Simulation summary

At the HSE06 hybrid DFT level, Hf substituting for Lu in Lu3Al5O12 (Ia-3d) (1 in 12) (remark: doubtful: two programs disagree under PBEsol) shows a substitutional energy of 2.55 eV.
At the HSE06 hybrid DFT level, Ca substituting for Ti in Ti2AlC MAX phase (P63/mmc) (1 in 16) shows a substitutional energy of 3.83 eV.
At the HSE03 level, a (010)-oriented Ni5Si2 surface (Cccm) (11.0 Å thick film) (remark: doubtful: it includes the strain energy of another functional's geometry) shows a specific surface energy of 2.10 J m⁻².
At the SevenNet-l3i5 (machine-learned potential) level, manganese incorporated on the titanium sublattice (Mn_Ti) in Ti2Pd2InGa (P-6m2) (substitution level 1/12) shows a substitutional energy of 0.59 eV.
According to r2SCAN meta-GGA, a (100)-oriented CaAl2Te4 surface (I422) (16.0 Å thick film) has a theoretical minimum direct band gap of 2.039 eV.
At the DFT-LDA level, CsRbMgSn (Amm2) shows a theoretical E_gap (HOMO-LUMO) of 0.029 eV.
At the HSE06 hybrid DFT level, a (101)-oriented AmOCl surface (P4/nmm) (6.8 Å thick film) (remark: doubtful) shows an E_vac − E_CBM of 1.97 eV.
At the MACE-MPA-0+D3(BJ) (machine-learned potential) level, a neutral selenium-on-chlorine antisite (Se_Cl) in SbSeCl (P2_1/m) (24-atom simulation cell, with respect to the elemental phases) shows a ΔE_f of 1.17 eV.
At the HSE06 hybrid DFT level, copper incorporated on the magnesium sublattice (Cu_Mg) in MgIn8 (I4/mmm) (substitution level 1/4) shows a mean density of states in a window of roughly ±0.4 eV centred on E_F of 0.402 states/eV per atom.
According to HSE06 hybrid DFT, cubic MgO2 has a theoretical largest eigenvalue gap in the neighborhood of the Fermi level of 6.220 eV and a theoretical E_gap (HOMO-LUMO) of 6.220 eV. Measurements on MgO2 (Pa-3) find an optical gap of 4.41 eV (nanostructure, UV-Vis absorption).
At the MACE-MPA-0+D3(BJ) (machine-learned potential) level, Mg2Cd2ZnS5 (Imm2) (remark: without LO-TO splitting) shows an ω_max(Γ) of 392 cm⁻¹.
According to r2SCAN+D3(BJ), Sb substituting for As (site 1 of 4) in anorpiment (As2S3) (P-1) (1 in 16) has a substitutional energy of -0.28 eV.
According to r2SCAN+rVV10, a (010)-oriented Fe2P2O7 surface (P2_1/c) (14.7 Å thick film) has an E_vac − E_CBM of 3.53 eV.
According to r2SCAN meta-GGA, a (010)-oriented Ca3Ni2Ga3 surface (C2/m) (6.1 Å thick film) has a WF of 3.55 eV.
According to PET-OMat-S (machine-learned potential), neutral boron in an interstitial position (B_i) in Pd2AuAg2In2 (C2/m) (28-atom simulation cell, with respect to the elemental phases) has a ΔE_f of 1.28 eV.
At the r2SCAN meta-GGA level, a neutral selenium vacancy (Vac_Se) (next to 1 Hf and 2 Ti) in a sheet of HfTiVSe6 (27 atoms per supercell) shows a thickness t measured between outermost atomic centres of 3.251 Å, an average outward relaxation of the first-neighbor shell around the defect of 0.335 Å and a largest displacement magnitude among host-lattice atoms of 0.364 Å.